brizziite (NaSbO₃) | r2SCAN | lattice parameter along the a axis 5.310 Å | c lattice constant 15.86 Å | mass density 4.959 g cm⁻³ | mean nearest-neighbor separation 2.050 Å [measured: a = 5.301, c = 15.932 Å (diffraction), density = 4.95 g/cm³ (brizziite, calculated from X-ray cell)]
MoN in #194 | PBEsol | lattice parameter along the a axis 2.834 Å | c lattice constant 11.30 Å | mass density 9.290 g cm⁻³ | mean nearest-neighbor separation 2.147 Å | min. Mo–1NN distance 2.133 Å | longest Mo bond length in the first coordination shell 2.191 Å [measured: MoN (hexagonal): density = 9.18 g/cm³ (theoretical density)]
Hf13Cr6Fe7 in R-3m | PBE | lattice parameter along the a axis 5.022 Å | c lattice constant 57.66 Å
PbAl₂SrO₆ in #44, pressure: 3 GPa | PBE | lattice parameter along the a axis 5.423 Å | unit-cell parameter b 7.587 Å | c lattice constant 5.280 Å | mass density 6.800 g cm⁻³ | mean nearest-neighbor separation 1.982 Å | mean Pb-site bond distance (CN = 5) 2.249 Å
RhCuAl2 in P4/mmm, +2% biaxial strain in the (001) plane | PBEsol | lattice parameter along the a axis 3.031 Å | c lattice constant 5.807 Å | mass density 6.862 g cm⁻³ | mean nearest-neighbor separation 2.587 Å | min. Al–1NN distance 2.585 Å | longest Al bond length in the first coordination shell 2.592 Å
SnSiO₄ in #65, biaxial ε_∥ = -3%, (001) plane | PBEsol | lattice parameter along the a axis 6.087 Å | unit-cell parameter b 6.244 Å | c lattice constant 3.023 Å | mass density 6.093 g cm⁻³ | mean nearest-neighbor separation 1.816 Å | min. O–1NN distance 1.710 Å
Pb₈S₃Se₅ in #6, biaxial ε_∥ = +0.8%, (001) plane | rev-vdW-DF2 | lattice parameter along the a axis 4.340 Å | unit-cell parameter b 8.678 Å | c lattice constant 12.20 Å | mass density 7.767 g cm⁻³ | mean nearest-neighbor separation 2.998 Å | min. Pb–1NN distance 2.953 Å
Bi2TeSe in P3m1 | rev-vdW-DF2 | lattice parameter along the a axis 4.353 Å | c lattice constant 23.64 Å | mass density 8.020 g cm⁻³ | mean nearest-neighbor separation 3.035 Å
LaPt2GeSn in Pmm2, -1.5% uniaxial strain along [001] | PBEsol | lattice parameter along the a axis 4.499 Å | unit-cell parameter b 4.509 Å | c lattice constant 10.19 Å | mass density 11.58 g cm⁻³ | mean nearest-neighbor separation 2.702 Å | min. Ge–1NN distance 2.452 Å
Al₂MgH₈, 2D form | r2SCAN | lattice parameter along the a axis 5.197 Å | thickness d from the bottommost to the topmost atom 6.720 Å | min. Al–1NN distance 1.574 Å | longest Al bond length in the first coordination shell 1.622 Å
Ni₇Ca₃Si₄ in #58 | PBE | lattice parameter along the a axis 8.759 Å | unit-cell parameter b 12.28 Å | c lattice constant 3.892 Å
IrPtSi2 in P21/m, +0.75% biaxial strain in the (100) plane | PBEsol | lattice parameter along the a axis 5.397 Å | unit-cell parameter b 3.577 Å | c lattice constant 6.080 Å | mass density 12.55 g cm⁻³ | mean nearest-neighbor separation 2.414 Å | min. Ir–1NN distance 2.398 Å
Fe₁₅Nd₂Si₂ in #166 | PBE | lattice parameter along the a axis 8.403 Å | c lattice constant 12.61 Å
Ce2YScO6 in P3m1, at 4 GPa | PBEsol | lattice parameter along the a axis 3.658 Å | c lattice constant 11.33 Å | mass density 6.449 g cm⁻³ | mean nearest-neighbor separation 2.218 Å | min. O–1NN distance 2.012 Å | longest O bond length in the first coordination shell 3.001 Å
Hf₃W₄Si₅ in #8, biaxial ε_∥ = +0.75%, (001) plane | PBE | lattice parameter along the a axis 10.72 Å | unit-cell parameter b 4.474 Å | c lattice constant 8.481 Å | mass density 11.53 g cm⁻³ | mean nearest-neighbor separation 2.544 Å | min. Hf–1NN distance 2.721 Å
Zn₇Nb₆ in #166, biaxial ε_∥ = -4.5%, (0001) plane | LDA | lattice parameter along the a axis 4.748 Å | c lattice constant 27.83 Å | mass density 9.307 g cm⁻³ | mean nearest-neighbor separation 2.501 Å | min. Zn–1NN distance 2.347 Å | longest Zn bond length in the first coordination shell 2.969 Å
Mo₅W₂N₇ in #187, biaxial ε_∥ = +3%, (0001) plane | r2SCAN | lattice parameter along the a axis 2.952 Å | c lattice constant 19.67 Å | mass density 10.58 g cm⁻³ | mean nearest-neighbor separation 2.194 Å | min. N–1NN distance 2.177 Å | longest N bond length in the first coordination shell 2.249 Å
AlGa₂As₂Sb in #8, -0.75% strain applied along the [001] axis | PBE | lattice parameter along the a axis 13.83 Å | unit-cell parameter b 4.184 Å | c lattice constant 5.843 Å | mass density 4.745 g cm⁻³ | mean nearest-neighbor separation 2.513 Å | min. Ga–1NN distance 2.494 Å
Pd₅PtMn₂ in #123, biaxial ε_∥ = -1.6%, (110) plane | PBEsol | lattice parameter along the a axis 3.848 Å | c lattice constant 7.598 Å | mass density 12.36 g cm⁻³ | mean nearest-neighbor separation 2.678 Å | min. Pt–1NN distance 2.678 Å | longest Pt bond length in the first coordination shell 2.763 Å
Bi₂Fe₂Rb in #139, spin polarization neglected | PBEsol | lattice parameter along the a axis 3.748 Å | c lattice constant 17.41 Å | mass density 8.354 g cm⁻³ | mean nearest-neighbor separation 2.803 Å
Sc5Co3Pt6Al7 in P-6 | PBE | lattice parameter along the a axis 10.22 Å | c lattice constant 3.818 Å
Ga₂Li₂Se₃S in #8, biaxial ε_∥ = +1%, (001) plane | PBEsol | lattice parameter along the a axis 13.52 Å | unit-cell parameter b 3.967 Å | c lattice constant 6.730 Å | mass density 3.951 g cm⁻³ | mean nearest-neighbor separation 2.353 Å | min. Ga–1NN distance 2.275 Å
ZnPbS₂ in #156 | rev-vdW-DF2 | lattice parameter along the a axis 3.856 Å | c lattice constant 14.46 Å | mass density 6.007 g cm⁻³ | mean nearest-neighbor separation 2.509 Å
Cu₃AgO₂ in #166 | PBEsol | lattice parameter along the a axis 5.604 Å | mass density 6.642 g cm⁻³ | mean nearest-neighbor separation 1.887 Å | min. Ag–1NN distance 2.192 Å | longest Ag bond length in the first coordination shell 2.192 Å
NiCoGeSi in #11 | PBE | lattice parameter along the a axis 5.296 Å | unit-cell parameter b 3.249 Å | c lattice constant 5.916 Å | mass density 7.123 g cm⁻³ | mean nearest-neighbor separation 2.304 Å | cell angle beta (conventional cell) 90.21 degrees
Al₄Se₃Te₃ in #10 | PBE+D3(BJ) | lattice parameter along the a axis 6.611 Å | unit-cell parameter b 3.821 Å | c lattice constant 9.595 Å | mass density 5.086 g cm⁻³ | mean nearest-neighbor separation 2.587 Å | cell angle beta (conventional cell) 101.4 degrees
Re₂V₂TaSc in #44 | PBEsol | lattice parameter along the a axis 5.086 Å | unit-cell parameter b 5.149 Å | c lattice constant 7.206 Å | mass density 12.32 g cm⁻³ | mean nearest-neighbor separation 2.690 Å | min. Re–1NN distance 2.552 Å
ZrTiN in Cmmm, -1% uniaxial strain along [010] | PBE | lattice parameter along the a axis 7.047 Å | unit-cell parameter b 7.596 Å | c lattice constant 3.183 Å | mass density 5.969 g cm⁻³ | mean nearest-neighbor separation 2.154 Å | min. N–1NN distance 2.120 Å
WTaGe₂Si₂ in #8 | PBEsol | lattice parameter along the a axis 8.768 Å | unit-cell parameter b 3.281 Å | c lattice constant 6.580 Å | mass density 10.71 g cm⁻³ | mean nearest-neighbor separation 2.648 Å | cell angle beta (conventional cell) 111.9 degrees
lepidocrocite (HFeO₂) in #63, pressure: 10 GPa | r2SCAN (remark: not the ground state) | lattice parameter along the a axis 2.983 Å | c lattice constant 3.897 Å | min. Fe–1NN distance 1.971 Å | longest Fe bond length in the first coordination shell 2.065 Å [measured: HFeO2 (Cmcm): a = 3.08, b = 12.5, c = 3.87 Å (295 K, on the paper's own axes)]
VWS₃Te in #31 | PBE+D3(BJ) | lattice parameter along the a axis 3.245 Å | unit-cell parameter b 5.590 Å | c lattice constant 12.37 Å | mass density 6.788 g cm⁻³ | mean nearest-neighbor separation 2.419 Å
MnP₂F₁₂ in #122 | PBE+U | lattice parameter along the a axis 7.442 Å | c lattice constant 15.08 Å